DFT results

cubic Cl₈HgLi₆ [Fm3̄m, no. 225] by PBE (remark: without LO-TO splitting) → top zone-centre optical mode 390 cm-1
monoclinic ordered Pd₂Ge₀.₅Si₀.₅ [C2/m, no. 12] by MACE-MPA-0 (machine-learned potential) (remark: without LO-TO splitting) → top zone-centre optical mode 296 cm-1
B20 CoSi, -3% biaxial strain in the (001) plane by PBEsol (remark: without LO-TO splitting) → top zone-centre optical mode 483 cm-1 [experiment: unstrained CoSi (B20 cubic, P213): highest zone-centre phonon = 423.4 cm⁻¹ (single crystal, 40 K, inelastic neutron scattering)]
monoclinic AlGa₂In₃S₃Se₃ [Cm, no. 8] by PET-MAD-S 1.6+D3(BJ) (machine-learned potential) (remark: without LO-TO splitting) → top zone-centre optical mode 371 cm-1
hexagonal diamond Si [P63/mmc], -1% biaxial strain in the (10-10) plane by spline MEAM (force field) (remark: without LO-TO splitting) → top zone-centre optical mode 522 cm-1 [experiment: unstrained Si (4-layer polytype, P63/mmc): highest zone-centre phonon = 516 cm⁻¹ (powder, Raman at room temperature)]
GaAlN2 [P4/mmm], +1.6% biaxial strain in the (001) plane by PBEsol (remark: without LO-TO splitting) → top zone-centre optical mode 660 cm-1
Cr3GaO [Pm-3m], at 5 GPa by SevenNet-l3i5 (machine-learned potential) (remark: without LO-TO splitting) → top zone-centre optical mode 523 cm-1
Au2InGaO4 [C2/m] by MACE-MPA-0 (machine-learned potential) (remark: without LO-TO splitting) → top zone-centre optical mode 541 cm-1
fluorite-type CoSi₂, +0.8% biaxial strain in the (001) plane by PBEsol (remark: without LO-TO splitting) → top zone-centre optical mode 349 cm-1
rhombohedral Bi₂STe₂ [R3̄m, no. 166], +1.2% biaxial strain in the (0001) plane by PBEsol+D3(BJ) (remark: without LO-TO splitting) → top zone-centre optical mode 195 cm-1
B1 InN by PBEsol (remark: without LO-TO splitting) → top zone-centre optical mode 277 cm-1 [experiment: InN (F-43m): highest zone-centre phonon = 457 cm⁻¹ (film, Raman scattering)]
ordered Mo₀.₅W₀.₅S₂, two-dimensional crystal, +1.5% biaxial strain in its plane by Stillinger-Weber (force field) (remark: without LO-TO splitting) → top zone-centre optical mode 498 cm-1